DFT-HSE06 predicts that tetragonal BaC2 (space group I4/mmm) has an electronic permittivity of 3.22, a refractive index of 1.80, a birefringence of 0.119, a reflectance below the gap of 0.081 and an electronic polarisability of 7.06 Å³ per formula unit.

DFT-r2SCAN predicts that hafnium oxysulfide (space group P2_13, #198) (evaluated at temperature T = 300 K) has a frequency below which heat is carried in 100 nm grains (50%) of 76 cm-1 and a frequency below which heat is carried in 100 nm grains (90%) of 173 cm-1.

r2SCAN + spin-orbit coupling predicts that negative charge carriers (e⁻) in ScBiSe3 (space group R3m, #160) (remark: The undoped crystal's own electrons and holes change the coefficient by 10 μV/K or more up to 10¹⁸ per cm³ at 600 K and up to 10¹⁹ at 900 K, and the second set's often at heavier doping and lower temperature too. Those values hang on the gap, and on giving electrons and holes the same relaxation time. r2SCAN usually makes a gap too narrow. HSE06 gives these bands a gap of 0.65 eV) has a Seebeck coefficient at 600 K (doping 1e+18 per cm³) of -450 μV/K, a Seebeck coefficient at 600 K (doping 1e+19 per cm³) of -304 μV/K, a Seebeck coefficient at 600 K (doping 1e+20 per cm³) of -142 μV/K and a Seebeck coefficient at 600 K (doping 1e+21 per cm³) of -31 μV/K.

r2SCAN+rVV10 gives SnAg2Te2S (space group Cmc2_1, #36) a nearest neighbours (Sn–S) of 2.51 Å, a nearest neighbours (Ag–S) of 2.53 Å and a nearest neighbours (Sn–Te) of 2.71 Å.

r2SCAN + spin-orbit coupling gives Ge3Te2Se (space group C2/m, #12) (remark: The undoped crystal's own electrons and holes change the coefficient by 10 μV/K or more up to 10¹⁸ per cm³ at 300 K, up to 10¹⁹ at 600 K and up to 10²⁰ at 900 K, and the second set's often at heavier doping and lower temperature too. Those values hang on the gap, and on giving electrons and holes the same relaxation time. r2SCAN usually makes a gap too narrow. HSE06 gives these bands a gap of 0.31 eV) a undoped conductivity over relaxation time (300 K) of 0.42 ×10¹⁸ per Ω m s, a undoped conductivity over relaxation time (600 K) of 3.0 ×10¹⁸ per Ω m s and a undoped conductivity over relaxation time (900 K) of 9.1 ×10¹⁸ per Ω m s.

r2SCAN+rVV10 predicts that matlockite-type bismuth oxychloride (evaluated at temperature T = 300 K) has a median free path (heat carriers) of 13 nm, a median speed (heat carriers) of 1.9 km/s and a median lifetime (heat carriers) of 7.4 ps.

DFT-r2SCAN gives KTlO2 (space group R-3m) a calculated band gap of 1.30 eV.

r2SCAN + spin-orbit coupling predicts that electrons in AgGa5Te8 (space group C2) (remark: The undoped crystal's own electrons and holes change the coefficient by 10 μV/K or more up to 10¹⁹ per cm³ at 600 K and up to 10¹⁹ at 900 K, and the second set's often at heavier doping and lower temperature too. Those values hang on the gap, and on giving electrons and holes the same relaxation time. r2SCAN usually makes a gap too narrow. HSE06 gives these bands a gap of 0.56 eV) has a highest power factor over relaxation time (300 K) of 2.9 ×10¹⁰ W/(m K² s), a highest power factor over relaxation time (600 K) of 9.8 ×10¹⁰ W/(m K² s) and a highest power factor over relaxation time (900 K) of 18 ×10¹⁰ W/(m K² s).

r2SCAN + spin-orbit coupling gives electrons in Ag2GeSeS2 (space group Cmc21) (remark: The undoped crystal's own electrons and holes change the coefficient by 10 μV/K or more up to 10¹⁸ per cm³ at 900 K, and the second set's often at heavier doping and lower temperature too. Those values hang on the gap, and on giving electrons and holes the same relaxation time. r2SCAN usually makes a gap too narrow. HSE06 gives these bands a gap of 1.45 eV) a Seebeck coefficient at 900 K (doping 1e+18 per cm³) of -375 μV/K, a Seebeck coefficient at 900 K (doping 1e+19 per cm³) of -223 μV/K and a Seebeck coefficient at 900 K (doping 1e+20 per cm³) of -88 μV/K.

DFT-r2SCAN gives ordered Mg0.5Zn0.5S (space group Cm, #8) (evaluated at temperature T = 300 K) a lattice thermal conductivity within one 100 nm grain (a) of 5.7 W/(m K), a lattice thermal conductivity within one 100 nm grain (b) of 8.4 W/(m K) and a lattice thermal conductivity within one 100 nm grain (c) of 5.3 W/(m K).

r2SCAN + spin-orbit coupling gives p-type conduction in KZnCO3F (space group P-6c2, #188) a Seebeck coefficient at 900 K (doping 1e+18 per cm³) of 835 μV/K, a Seebeck coefficient at 900 K (doping 1e+19 per cm³) of 637 μV/K, a Seebeck coefficient at 900 K (doping 1e+20 per cm³) of 438 μV/K and a Seebeck coefficient at 900 K (doping 1e+21 per cm³) of 243 μV/K.

DFT-r2SCAN predicts that RhYTeO6 (space group P-31c, #163) has a strongest infrared line of 481 cm-1, a strongest infrared line's intensity of 2549 km/mol, a total infrared intensity of 6102 km/mol and a highest polar longitudinal frequency of 714 cm-1.

DFT-r2SCAN predicts that dinickel boride (space group I4/mcm, #140) has an electron phonon coupling lambda of 0.21, a three lowest branches share of lambda of 26 %, a superconducting temperature of 0.00 K, a superconducting temperature anisotropic of 0.00 K, a Sommerfeld coefficient with phonon enhancement of 4.9 mJ/(K² mol of formula units) and a states of both spins at Fermi level of 0.57 per eV per atom.

DFT-r2SCAN predicts that Co3Sc2Si (space group P6_3/mmc, #194) has a percent change of axes for 1 percent of volume (a) of 0.28 and a percent change of axes for 1 percent of volume (c) of 0.43.

DFT-r2SCAN predicts that ordered Mg0.5Hg0.5SiP2 (space group I-4, #82) (evaluated at temperature T = 600 K) has a lattice thermal conductivity (a) of 3.2 W/(m K), a lattice thermal conductivity (b) of 3.2 W/(m K) and a lattice thermal conductivity (c) of 2.9 W/(m K).

DFT-r2SCAN predicts that AlNi6Nb (space group P4/mmm, #123) has a plasma energy of 2.2 eV, a root mean square Fermi speed of 0.38 ×10⁶ m/s, a coupling weighted logarithmic mean phonon energy of 21 meV, a coupling weighted root mean square phonon energy of 25 meV, a lambda times mean square phonon energy of 43 meV² and a phonon energy below which half of lambda lies of 23 meV.

DFT-r2SCAN predicts that Ti2Zn3O7 (space group Cmc2_1, #36) has a largest Pockels coefficient of 38.5 pm/V, a largest n3r of 539 pm/V and a largest n3r over the permittivity along the field of 8.37 pm/V.

DFT-r2SCAN gives Mn4P6ON12 (space group I-43m) (remark: without LO-TO splitting) a highest zone-center phonon frequency of 1132 cm⁻¹.

r2SCAN+U gives vanadium dioxide (space group Pbca, #61) (evaluated at temperature T = 300 K) (remark: These force constants put the top of the spectrum at 813 cm⁻¹, where frozen waves give 856, so the fit is doubtful) a lattice thermal conductivity (a) of 13 W/(m K), a lattice thermal conductivity (b) of 12 W/(m K) and a lattice thermal conductivity (c) of 14 W/(m K). As measured, VO2 (P21/c) has a thermal conductivity of 3.5 W/(m K) (polycrystal, 99% dense, 295 K, laser flash).

DFT-r2SCAN predicts that the F(1s) photoemission peak of VZrF6 (space group Fm-3m, #225) (reference: LiF, in space group 225) has a binding energy shift of 5.00 eV, an initial state part of the shift of 6.00 eV and a screening part of the shift of -0.99 eV.

r2SCAN+rVV10 predicts that PdSiS3 (space group C2/m, #12) (remark: without LO-TO splitting) has a highest zone-center phonon frequency of 570 cm⁻¹.

PBEsol + spin-orbit coupling predicts that MoHfP (space group P-62m, #189) has a resistivity at 300 K (a) of 82 μΩ cm and a resistivity at 300 K (c) of 28 μΩ cm.

r2SCAN+rVV10 predicts that MgBa2AsP (space group Cmc2_1, #36) (remark: without LO-TO splitting) has a highest zone-center phonon frequency of 263 cm⁻¹.

r2SCAN + spin-orbit coupling predicts that holes in BiB4O6(OH)3 (space group P-1) has a highest power factor over relaxation time (300 K) of 7.8 ×10¹⁰ W/(m K² s), a highest power factor over relaxation time (600 K) of 13 ×10¹⁰ W/(m K² s) and a highest power factor over relaxation time (900 K) of 16 ×10¹⁰ W/(m K² s).

r2SCAN + spin-orbit coupling gives La2GeI2 (space group P-3m1) (remark: The undoped crystal's own electrons and holes change the coefficient by 10 μV/K or more up to 10¹⁹ per cm³ at 600 K and up to 10²⁰ at 900 K, and the second set's often at heavier doping and lower temperature too. Those values, of which some even have their sign reversed, hang on the gap, and on giving electrons and holes the same relaxation time. r2SCAN usually makes a gap too narrow. HSE06 gives these bands a gap of 0.55 eV) a undoped conductivity over relaxation time (a, 300 K) of 0.00049 ×10¹⁸ per Ω m s, a undoped conductivity over relaxation time (a, 600 K) of 0.20 ×10¹⁸ per Ω m s, a undoped conductivity over relaxation time (a, 900 K) of 1.8 ×10¹⁸ per Ω m s, a undoped conductivity over relaxation time (c, 300 K) of 0.00010 ×10¹⁸ per Ω m s, a undoped conductivity over relaxation time (c, 600 K) of 0.030 ×10¹⁸ per Ω m s and a undoped conductivity over relaxation time (c, 900 K) of 0.21 ×10¹⁸ per Ω m s.

DFT-r2SCAN predicts that SnMgDy (space group I4/mmm, #139) has a plasma energy (a) of 3.6 eV and a plasma energy (c) of 2.2 eV.

r2SCAN+rVV10 predicts that ZnBa2AsN (space group P2_1/m, #11) has an isochoric specific heat at 298 K of 0.271 J/(g K).

DFT-r2SCAN gives calcium magnesium orthosilicate olivine (evaluated at temperature T = 300 K) a frequency below which heat is carried (50%) of 89 cm-1 and a frequency below which heat is carried (90%) of 214 cm-1.

HSE06 + spin-orbit coupling predicts that negative charge carriers (e⁻) in ordered Cd0.5Zn0.5Te0.25Se0.75 (space group C2, #5) has a Seebeck coefficient at 300 K (doping 1e+18 per cm³) of -226 μV/K, a Seebeck coefficient at 300 K (doping 1e+19 per cm³) of -78 μV/K and a Seebeck coefficient at 300 K (doping 1e+20 per cm³) of -21 μV/K.

DFT-r2SCAN predicts that NbSiO4 (space group I4_1/amd, #141) has a highest mode slope of 5.5 cm-1/GPa, a highest mode Gruneisen parameter of 1.09, a least Gruneisen parameter of modes from 50 cm-1 of -5.2 and a bulk modulus of 211 GPa.

DFT-r2SCAN gives Cr5MgS8 (space group I-4m2, #119) (evaluated at temperature T = 600 K) a median free path (heat carriers) of 45 nm, a median speed (heat carriers) of 3.2 km/s and a median lifetime (heat carriers) of 13 ps.

r2SCAN+U predicts that ferric titanate (space group C2/c, #15) has a rms displacement along one axis at 0 K (Fe) of 0.039 Å, a rms displacement along one axis at 0 K (Ti) of 0.041 Å and a rms displacement along one axis at 0 K (O) of 0.054 Å.